Mg₂ZnO₃ (magnesium zinc oxide) [P-3m1], -2.4% biaxial strain in the (0001) plane by LDA -> atomic volume 9.0 Å3/atom
Nb-Rh compound NbRh [P4/mmm] by revPBE -> atomic volume 16.2 Å3/atom; vs expt.: volume = 15.38 Å³/atom (diffraction)
Hf₅NbN₆ (hafnium niobium nitride) [C2/m] by MACE-MPA-0 (machine-learned potential) -> atomic volume 11.6 Å3/atom
α′-CoFe by LDA -> atomic volume 10.6 Å3/atom; vs expt.: volume = 11.66 Å³/atom (diffraction)
Li2AgVO3 [P42/mnm] by PBE+U -> atomic volume 11.6 Å3/atom
Ba₂ZrTiO₆ (barium zirconium titanium oxide) [Fm-3m] by r2SCAN -> atomic volume 13.7 Å3/atom
Nb₂CN [Pmmn], +1% uniaxial strain along [001] by PET-OMat-S (machine-learned potential) -> atomic volume 11.4 Å3/atom
SiPSe₃ [P2₁/c] by vdW-DF2 (remark: doubtful: it relaxed to a cell whose proportions differ from the given one's by over 8%) -> atomic volume 28.0 Å3/atom
GeIn2Te4 [I-4m2], at 2 GPa by PBEsol -> atomic volume 28.3 Å3/atom
zinc-blende GaN [F-43m] by LAK -> atomic volume 11.8 Å3/atom; vs expt.: GaN (P63mc): volume = 11.52 Å³/atom (diffraction)
Sn₂S₃Se [P3m1], at 1.5 GPa by r2SCAN+D3(BJ) -> atomic volume 22.5 Å3/atom
NbWGe₂Si₂ [Cm], -2% biaxial strain in the (001) plane by PBEsol -> atomic volume 14.3 Å3/atom